Simulation summary

DFT-PBEsol run on ZnSc2HfO6 (R-3) finished: electron band mass = 2.30 m_e
DFT-HSE06 run on NbRuMo2 (P4/mmm) finished: bulk elastic modulus = 271 GPa
r2SCAN+SOC run on kotulskite (palladium monotelluride) (P63/mmc), under uniaxial strain of -0.75% in the [0001] direction finished: average volume per atom = 22 A^3/atom [lab value: unstrained PdTe (P63/mmc): volume 21.17 Å³/atom (diffraction)]
r2SCAN+rVV10 run on Ba2ZnO3 (Immm) finished: average volume per atom = 17 A^3/atom [lab value: Ba2ZnO3 (C2/c): volume 17.36 Å³/atom (diffraction)]
RS-DDH run on LaAlTa2O8 (Cmmm) finished: calculated Eg^dir = 4.608 eV
DFT-HSE06 run on Zr2Si3C5 (I-4m2) finished: average volume per atom = 13 A^3/atom
PET-MAD-S 1.6 (machine-learned potential) run on InAl3Sb4 (Pmm2), +0.8% uniaxial strain along [100] finished: average volume per atom = 31 A^3/atom
DFT-HSE06 run on indium(I) sulfide (P-3m1) finished: density of states within about 0.2 eV of the Fermi energy = 0.257 states/eV per atom, average vF = 6.880 10⁵ m/s
DFT-r2SCAN run on Rb2BiSbO4 (C2), under uniaxial strain of -1.5% in the [100] direction finished: ε(0) = 10
r2SCAN+SOC run on Ti5Mo3 (P4/mmm) finished: ΔHf = 0.0 eV atom⁻¹
DFT-r2SCAN run on YAl2CNO (R-3m), at the lattice parameters of ScAl2CNO (remark: without LO-TO splitting) finished: highest optical phonon frequency at Γ = 850 cm⁻¹
DFT-PBEsol run on ZnSc2GeN4 (Pm) (remark: doubtful) finished: ε(0) = 14
DFT-PBEsol run on TiNb2MoN4 (Pmm2) finished: density of states within about 0.2 eV of the Fermi energy = 0.222 states/eV per atom, Voigt–Reuss–Hill shear modulus = 207.7 GPa, aggregate Young's modulus Y (VRH) = 517.3 GPa, isotropic Poisson ratio (VRH) = 0.245, aggregate compressional wave velocity VP = 8.754 km/s, isotropic aggregate VS = 5.085 km/s
PBEsol+DMFT run on CaFe2Al3 (P4/mmm), shear strain of +3.38% between the [110] and [001] directions finished: largest paramagnetic-state d-shell local moment at long times = 1.152 μ_B, max. instantaneous d moment = 1.981 μ_B, quasiparticle mass enhancement = 2.489
DFT-HSE06 run on CoRh7 (Fm-3m) (remark: not the ground state) finished: ΔHf = -0.1 eV atom⁻¹
PBEsol+D3 run on magnesium germanium nitride (R-3m) finished: average volume per atom = 10 A^3/atom
DFT-r2SCAN run on LiBeZrAu (F-43m) finished: electron band mass = 0.99 m_e
DFT-PBEsol run on Na2CaHfTe4 (P2/m), -0.8% biaxial strain in the (001) plane (remark: without LO-TO splitting) finished: highest optical phonon frequency at Γ = 210 cm⁻¹
mTASK run on Ga3AlPBi3 (Pmm2), on the lattice of Ga3AlPSb3 finished: density of states within about 0.2 eV of the Fermi energy = 0.011 states/eV per atom
DFT (LDA) run on In4NP3 (R3m), (0001)-plane biaxial strain: +3% (remark: doubtful: the average over energy may be far from the value at the Fermi level itself, and can even change the other way) finished: density of states within about 0.2 eV of the Fermi energy = 0.061 states/eV per atom
optB86b-vdW run on antimony(III) phosphate (Cmcm) finished: calculated Eg^dir = 3.801 eV
LDA+SOC run on ZrIrCuIn (F-43m) finished: calculated band gap Eg = 0.0 eV
r2SCAN0 run on Hg3ZnSTe3 (R3m) finished: average volume per atom = 31 A^3/atom
N12 run on ZnInGaSe4 (I-4) finished: average volume per atom = 25 A^3/atom